Formula & Space group & System & experimental value & Functional & Remark & Ionization energy [eV] \\
\hline
HCdOF & - & (010) film, about 11 Å thick (on the ordered crystal's own axes), with Cl for the outermost F & - & PBEsol+D3(BJ) & - & 7.24 \\
Ga3N2P & Imm2 & (100) face, 10.2 Å thick film & - & BEEF-vdW & - & 5.69 \\
YAl3O6 & C2/c & (001) face, 10.2 Å thick film & - & HSE12s & - & 7.51 \\
rock-salt ZnO & Fm-3m & (110) face, 9.1 Å thick film & ZnO (P63mc): ionisation energy = 7.82 eV (photoemission threshold) & LAK & - & 5.36 \\
ceria (CeO2) & Fm-3m & (111) face, 9.3 Å thick film & CeO2 (Fm-3m): ionisation energy = 7.7 eV (film, (111) face, photoelectron spectroscopy) & r2SCAN-L & - & 6.26 \\
Ca2Pb & Pnma & (100) surface, 18.4 Å film & - & DFT (r2SCAN) & - & 2.62 \\
Ga2AlAsSe3 & Cm & (010) face, 5.8 Å thick film & - & DFT-LDA & doubtful: the cell's symmetry or starting geometry may have kept it from a lower structure & 4.85 \\
Sr2AuBi & Fm-3m & (110) face, 11.1 Å thick film & - & DFT (PBEsol) & - & 3.17 \\
RaGa2Br6 & - & neutral radium vacancy (VRa) in a sheet, 36-atom supercell & - & HISS & - & 6.56 \\
CaPS3 & - & neutral phosphorus vacancy (VP) in a sheet, 40-atom supercell & - & r2SCAN+D3(BJ)-ATM & doubtful & 4.65 \\
CaLaCuTe3 & P21/m & (110) face, 7.7 Å thick film & - & HSEsol & - & 4.92 \\
KPdH & Cmcm & (100) face, 13.6 Å thick film & - & hybrid DFT (HSE06) & - & 3.85 \\
Ga2AlB2P5 & Cm & (010) face, 3.5 Å thick film & - & DFT-LDA & - & 5.80 \\
Cd4ZnSe5 & R3m & (11-20) surface, 6.3 Å film & - & DFT (r2SCAN) & - & 5.90 \\
SrAgBiSe3 & P21/m & (010) surface, 6.3 Å film & - & rev-vdW-DF2 & - & 4.95 \\
SrBiO2Cl & P21/m & (010) face, 4.2 Å thick film & - & HSEsol & - & 6.64 \\
CsHO & Pnma & (110) face, 9.2 Å thick film & - & WC & - & 3.62 \\
MgHgTe2 & Pmn21 & (100) face, 9.2 Å thick film & - & hybrid DFT (HSE06) & - & 5.84 \\
CsAgCl2 & - & (001) slab, slab thickness of about 11 Å & - & DFT (r2SCAN) & - & 5.60 \\
Ra2CaWO6 & Fm-3m & (110) surface, 12.0 Å film & - & MS0 & - & 5.14 \\
GeSi5 & R32 & (10-11) face, d_slab = 11.1 Å, hydrogen termination & - & DFT (r2SCAN) & - & 4.80 \\
SrSn2Te3 & Immm & (010) face, 9.6 Å thick film & - & DFT-LDA & - & 4.45 \\
delafossite CuAlO2 & R-3m & (11-20) face, 8.5 Å thick film & - & hybrid DFT (HSE06) & - & 5.39 \\
Tl2HgSnTe4 & I-42m & (100) surface, 8.4 Å film & - & hybrid DFT (HSE06) & - & 5.73 \\